[PBE] tetragonal Cu4InAu3Sn4 (P4mm), +1.6% biaxial strain in the (001) plane: (001) out-of-plane strain = -1.312 %
[PBEsol] GeSiN2O (Cm), -1.5% biaxial strain in the (100) plane: lattice parameter a = 10.19 Å, unit-cell edge length b = 2.939 Å, c lattice constant = 4.708 Å, density = 3.825 g cm⁻³, mean nearest-neighbour distance = 1.701 Å, shortest bond length from Ge to its first coordination sphere = 1.767 Å
[PBEsol] IrCoAl2 (P4/mmm), +1% uniaxial strain along [110]: lattice parameter a = 2.934 Å, c lattice constant = 5.775 Å, density = 10.19 g cm⁻³, mean nearest-neighbour distance = 2.494 Å, shortest bond length from Co to its first coordination sphere = 2.469 Å, first-shell Co bond distance (max.) = 2.489 Å
[LAK] ZrTi3Si8 (Amm2), +1.6% uniaxial strain along [010], other dimensions held: DOS within ~0.4 eV of E_F = 0.268 states/eV per atom
[PBEsol] monoclinic In6NSb5 (Pm): E_f = 0.07 eV per atom
[PBEsol] monoclinic Ga4HfGeSi2O14 (Cm): E_f = -2.34 eV per atom
[LDA] LaLuO3 (P3m1), -2.4% biaxial strain in the (0001) plane: strain energy = 15.33 meV/atom, half-trace of the in-plane stress tensor (compression negative) = -7.393 GPa
[PBEsol] monoclinic HfZr4V2N7 (Cm), -2% biaxial strain in the (001) plane: first-shell Hf bond distance (max.) = 2.320 Å, (001) out-of-plane strain = 1.343 %
[PBEsol] Ga4Al2P5Sb (Pm): calculated E_gap = 0.52 eV
[PBEsol] cubic perovskite PbZrO3: E_f = -2.54 eV per atom
[PET-OMat-S (machine-learned potential)] La2ScTiO6 (P4/mmm), at 8 GPa: mean atomic volume = 12.4 Å^3/atom
[PBE] alpha-Al2S3, +1% biaxial strain in the (0001) plane: (0001) out-of-plane strain = -0.628 %
[r2SCAN] cubic BaTiO3 (Pm-3m): calculated direct band gap = 2.280 eV; vs measured: band gap 3.41 eV (thermal gap from high-temperature equilibrium conductivity (above 600 C), conductivity minimum vs PO2)
[PBE+D3(BJ)] Ti2SSe3, nanosheet: work function = 5.41 eV
[r2SCAN+D3(BJ)] SiAsCl (Ima2) (remark: doubtful: it includes the strain energy of another functional's geometry): E_f = -0.14 eV per atom
[PBEsol] orthorhombic YCr2B6 (Immm) (remark: without LO-TO splitting): highest phonon wavenumber at q = 0 (without LO–TO splitting) = 928 cm-1
[PBEsol] cubic CsPbBr3 (Pm-3m), +2% uniaxial strain along [110], other dimensions held: strain energy = 1.489 meV/atom, axial stress under uniaxial loading (tensile positive) = 0.625 GPa
[MS2] trigonal GeBi2Sb2Te7 (P-3m1) (remark: doubtful: it includes the strain energy of another functional's geometry): E_f = -0.14 eV per atom
[PBEsol] monoclinic Ti3NiSi4 (Pm): density = 4.744 g cm⁻³, mean nearest-neighbour distance = 2.433 Å, lattice parameter a = 4.950 Å, unit-cell edge length b = 3.893 Å, c lattice constant = 5.875 Å, cell angle beta (conventional cell) = 103.4 deg
[optB86b-vdW] tetragonal MnSi2 (I4/mcm): calculated E_gap = 0.00 eV
[MACE-MPA-0 (machine-learned potential)] In2GaAlO6 (P-6m2), +1% biaxial strain in the (0001) plane (remark: without LO-TO splitting): highest phonon wavenumber at q = 0 (without LO–TO splitting) = 692 cm-1
[PET-MAD-S 1.6 (machine-learned potential)] tetragonal CdF2 (P4_2/mnm), +1.2% biaxial strain in the (001) plane: strain energy = 1.175 meV/atom, half-trace of the in-plane stress tensor (compression negative) = 1.024 GPa
[PET-OMat-S (machine-learned potential)] Ba2CuWO6 (P4/mmm), P4/mmm order with 67% unlike pairs: mean atomic volume = 14.3 Å^3/atom; vs measured: Ba2CuWO6 (I4/m): volume 13.37 Å³/atom (diffraction)
[PET-OMat-S (machine-learned potential)] hexagonal VReIr6 (P-6m2), +1.5% biaxial strain in the (10-10) plane, other dimensions held: strain energy = 16.36 meV/atom, half-trace of the in-plane stress tensor (compression negative) = 11.31 GPa
[MACE-MPA-0 (machine-learned potential)] rhombohedral K3SbTe4 (R3c), -1.6% uniaxial strain along [11-20] (remark: doubtful): strain energy = 0.206 meV/atom, axial stress under uniaxial loading (tensile positive) = -0.093 GPa
[r2SCAN+SOC] rhombohedral Li2Sr6SbAsO12 (R-3), +1.6% biaxial strain in the (11-20) plane, other dimensions held: calculated direct band gap = 3.888 eV
[WC] In2GaSe3, nanosheet, +1% uniaxial strain along a shortest lattice vector, other dimensions held: hole effective mass (harmonic mean over directions) = 2.854 m₀
[PET-OMat-S (machine-learned potential)] monoclinic W2VSi6 (C2/m): B_0 = 198 GPa
[PET-OMat-S (machine-learned potential)] SnSi2Ge3 (P3m1): B_0 = 59 GPa
[PBE] hexagonal HfWN2 (P-6m2), P-6m2 order with 62% unlike pairs: E_f = -0.94 eV per atom
[r2SCAN] rhombohedral Li3CaMnAs3 (R-3) (remark: doubtful: the gap is so narrow that the bands may be inverted): hole effective mass (harmonic mean over directions) = 0.724 m₀
[rev-vdW-DF2] Ge2Sc2Te5 (P-3m1): mean atomic volume = 28.5 Å^3/atom